Simulation summary

Task: estimate the r2SCAN0 result for ordered Sn0.25Si0.75O2 in Fmm2 (under an applied pressure of 4 GPa).
Answer: theoretical direct band gap 6.373 eV

Experimentally, SnS1.25Se0.75 (alloy, P-3m1) has an optical gap of 1.71 eV (300 K, piezoreflectance).
Q: What does PBE+D3(BJ) give for Sn4S5Se3 in P3m1?
A: The theoretical direct band gap is 0.696 eV.

Q: What does HSE06 give for SnGeSSe3 in P3m1 (ε = +2% along [1-100], all other strain components zero)?
A: The theoretical direct band gap is 1.141 eV.

Task: estimate the HSE06@PBE result for PbGeSTe in R3m.
Answer: theoretical direct band gap 1.150 eV

Task: estimate the PBE0@PBE result for a 2D form of Sn4ZrHfS12.
Answer: theoretical direct band gap 2.610 eV

In the lab, unstrained Si3N4 (cubic spinel, Fd-3m) shows a band gap of 4.8 eV (powder, soft X-ray absorption and emission spectroscopy).
Task: estimate the HSE06@PBE result for Si3N4 in Fd-3m (at the lattice parameters of Ge3N4).
Answer: theoretical direct band gap 4.016 eV

Task: estimate the HSE06+D3(BJ) result for a 2D form of GaAlAu2Se2Te2.
Answer: theoretical direct band gap 0.877 eV

Task: estimate the PBEsol result for AlInO3 in R32 (under biaxial strain of +1% in the (10-10) plane).
Answer: theoretical direct band gap 2.736 eV

Task: estimate the GW (G₀W₀@PBE) result for GaInY2O6 in P-6m2.
Answer: theoretical direct band gap 4.128 eV

Q: What does HSEsol give for Cd2Hg3S3Se2 in R3m?
A: The theoretical direct band gap is 0.454 eV.

Q: What does HSE06@PBE give for Mg4Se3Te in P3m1?
A: The theoretical direct band gap is 2.466 eV.

As measured, unstrained ScN (rock-salt, Fm-3m) has a smallest direct gap of 2.1 eV.
Task: estimate the LDA+SOC result for ScN in F-43m (at the lattice parameters of GaN).
Answer: theoretical direct band gap 2.195 eV

In the lab, C (diamond, Fd-3m) at ambient pressure shows a smallest direct gap of 7.3 eV.
Q: What does PBEsol+SOC give for C in Fd-3m (at 1.5 GPa)?
A: The theoretical direct band gap is 5.623 eV.

When KO3I (P1) is measured, the optical gap is 4.02 eV (single crystal, 298 K, optical absorption edge).
Task: estimate the HSE06@PBE result for rhombohedral KO3I in R3m.
Answer: theoretical direct band gap 3.020 eV

Q: What does PBEsol give for ordered CsCl0.6Br0.4 in Cmmm (ε = +2% along [010], all other strain components zero)?
A: The theoretical direct band gap is 4.579 eV.

Task: estimate the r2SCAN result for HfGe3O8 in Immm (at the lattice parameters of HfTi3O8).
Answer: theoretical direct band gap 1.702 eV

Measurements on InP (F-43m) find a band gap of 1.35 eV (cubic (-43m)).
Q: What does PBE0 give for zinc-blende InP in F-43m?
A: The theoretical direct band gap is 2.006 eV.

Q: What does PBE+D3(BJ) give for AlB3As4 in P-6m2?
A: The theoretical direct band gap is 0.616 eV.

Measurements on InGaO3 (β-Ga2O3 type, C2/m) at ambient pressure find a band gap of 3.3 eV (approximate).
Q: What does mBJ give for InGaO3 in C2/m (at 16 GPa)?
A: The theoretical direct band gap is 3.975 eV.

Q: What does PBE0@PBE give for Al4P2AsSb in Pmm2?
A: The theoretical direct band gap is 2.001 eV.

Task: estimate the rSCAN result for Mg3SnSi2N6 in P31m (+2% biaxial strain in the (11-20) plane).
Answer: theoretical direct band gap 0.591 eV

Task: estimate the rSCAN result for AlGaIn2As4 in R3m (at the lattice parameters of In2GaAlP4).
Answer: theoretical direct band gap 0.748 eV

Task: estimate the LDA result for Y2Ge2Te5 in P-3m1.
Answer: theoretical direct band gap 0.876 eV

Task: estimate the HSE06@PBE result for Li2PdH4 in I4/mmm.
Answer: theoretical direct band gap 3.313 eV

Q: What does PBEsol give for ordered Sc0.5Ga0.5N in P3m1 (shear strain of +1.8% between the [11-20] and [0001] directions)?
A: The theoretical direct band gap is 2.409 eV.

Q: What does PBE give for a sheet of SnGeBi4Se4Te4?
A: The theoretical direct band gap is 0.362 eV.

Q: What does GW (G₀W₀@PBEsol) give for AlGaBN3 in P3m1?
A: The theoretical direct band gap is 4.594 eV.

Q: What does HSE06 give for Sc3GaAs4 in P3m1 (remark: doubtful: the k-points may have missed a band edge, or a crossing of bands)?
A: The theoretical direct band gap is 0.385 eV.

Q: What does PBE give for AuNaF4 in I4/mcm (under biaxial strain of +1% in the (110) plane)?
A: The theoretical direct band gap is 2.076 eV.

Task: estimate the HSE06@PBE result for SnLa2SrO6 in P2_1/c (under an applied pressure of 3 GPa).
Answer: theoretical direct band gap 3.554 eV

Q: What does HSE06@PBE give for LiNO3 in R3m?
A: The theoretical direct band gap is 4.608 eV.

Q: What does r2SCANh give for ScGaO3 in R3c?
A: The theoretical direct band gap is 5.580 eV.